Computed values

Task: estimate the r²SCAN result for the (112̄0) surface of NbTiC₂ (R3̄m) (7.7 Å film).
Answer: calculated electronic band gap 0.00 eV

Q: What does GGA-PBE give for HfZrGe2O8 (I-4)?
A: The calculated electronic band gap is 3.92 eV.

Task: estimate the PBE0@PBE result for Ga₆SeS₅ (Cm).
Answer: calculated electronic band gap 2.78 eV

Task: estimate the HSE06 result for LiSbSe₂ (I4₁/amd).
Answer: calculated electronic band gap 0.00 eV

Task: estimate the LDA result for the (010) surface of nickel monosilicide (Pmmn) (11.4 Å film).
Answer: calculated electronic band gap 0.00 eV
In the lab, bulk NiSi (Pnma) shows a band gap of 0 eV (metallic, no gap).

Q: What does RPBE give for the (001) surface of rocksalt lithium iodide (8.9 Å film)?
A: The calculated electronic band gap is 4.52 eV.
Experiment gives bulk LiI (Fm-3m) a band gap of 5.9 eV.

Q: What does GGA-PBEsol give for BiSi₂NbO₈ (I4̄m2)?
A: The calculated electronic band gap is 0.96 eV.

Task: estimate the r²SCAN result for HfK₄CS₆ (Imm2).
Answer: calculated electronic band gap 2.20 eV

Task: estimate the GGA-PBE result for the (110) surface of chalcopyrite zinc silicon arsenide (5.9 Å film) (remark: doubtful: the gap is so narrow that the bands may be crossed or inverted).
Answer: calculated electronic band gap 0.13 eV
Experimentally, bulk ZnSiAs2 (I-42d) has a band gap of 1.7 eV.

Task: estimate the GGA-PBE result for Cd₂RbCsF₆ (Fm3̄m).
Answer: calculated electronic band gap 3.19 eV

Q: What does PBE0@PBE give for the (100) surface of BAl₂P₂As (Imm2) (7.3 Å film)?
A: The calculated electronic band gap is 2.41 eV.

Task: estimate the GLLB-SC result for gamma-germanium(IV) nitride (Fd3̄m).
Answer: calculated electronic band gap 3.49 eV

Task: estimate the LDA (VWN) result for TiZrSe₄ (P2/m).
Answer: calculated electronic band gap 0.00 eV

Task: estimate the GGA-PBEsol result for the (112̄0) surface of SnSiGe₂ (R3m) (6.2 Å film, hydrogen-capped).
Answer: calculated electronic band gap 1.25 eV

Task: estimate the LAK result for AlGa₂AsSb₂ (Imm2).
Answer: calculated electronic band gap 0.84 eV

Task: estimate the PW91 result for the (001) surface of Pb₂P₂S₇ (C2) (21.8 Å film).
Answer: calculated electronic band gap 1.98 eV

Q: What does GGA-PBE give for the (0001) surface of α-Ga2O3 (R-3c) (6.7 Å film)?
A: The calculated electronic band gap is 3.16 eV.
Experiment gives bulk Ga2O3 (α, corundum, R-3c) a band gap of 5.1 eV.

Task: estimate the BLYP result for the (010) surface of NbTa₂CN₂ (Amm2) (13.7 Å film).
Answer: calculated electronic band gap 0.00 eV

Q: What does r²SCAN+D3(BJ) give for ZnAl₂O₄ spinel?
A: The calculated electronic band gap is 4.51 eV.

Q: What does GGA-PBEsol give for Al₅Ni₂IrRu₂ (P4mm)?
A: The calculated electronic band gap is 0.00 eV.

Task: estimate the GGA-PBEsol result for the (010) surface of orthorhombic calcium chloride (Pnnm) (13.0 Å film).
Answer: calculated electronic band gap 5.26 eV
As measured, bulk CaCl2 (Pnnm) has a band gap of 10.5 eV (single crystal, XPS and quantum yield).

Task: estimate the PBE+D3 result for indium monosulfide (Pnnm).
Answer: calculated electronic band gap 1.48 eV
In the lab, InS (Pnnm) shows a band gap of 1.9 eV (orthorhombic).

Q: What does GGA-PBE give for the (010) surface of Sc₂YN₃ (Immm) (7.0 Å film)?
A: The calculated electronic band gap is 0.21 eV.

Task: estimate the r²SCAN result for the (010) surface of PdPtSi₂ (Pmn2₁) (5.6 Å film).
Answer: calculated electronic band gap 0.00 eV

Q: What does r²SCAN give for the (110) surface of B2 RuTi (10.8 Å film)?
A: The calculated electronic band gap is 0.00 eV.
Experimentally, bulk RuTi (B2, Pm-3m) has a band gap of 0 eV (a metal, no gap).

Q: What does GGA-PBEsol give for GeSi₂O₆ (C2)?
A: The calculated electronic band gap is 4.57 eV.

Q: What does HSE06@PBE give for CuPt-ordered GaAlAs2 (R3m)?
A: The calculated electronic band gap is 1.56 eV.

Task: estimate the GGA-PBE result for an ultrathin sheet of Ge₂NBr.
Answer: calculated electronic band gap 1.08 eV

Task: estimate the LDA result for the (112̄0) surface of SnGe₂SeTe₂ (P3m1) (8.3 Å film).
Answer: calculated electronic band gap 0.54 eV

Q: What does HSE06 give for zinc-blende BP (F-43m)?
A: The calculated electronic band gap is 2.06 eV.
Experiment gives it a band gap of 2.0 eV (zinc blende).

Task: estimate the GGA-PBEsol result for Zn₂SO (P4̄m2).
Answer: calculated electronic band gap 0.45 eV
Experimentally, ZnO0.5S0.5 (alloy) has a band gap of 2.6 eV (films by pulsed laser deposition and ALD).

Q: What does GFN1-xTB (tight binding) give for ReWMoNbS₈ (Pmm2) (remark: doubtful: it relaxed to a cell whose proportions differ from the given one's by over 8%)?
A: The calculated electronic band gap is 0.00 eV.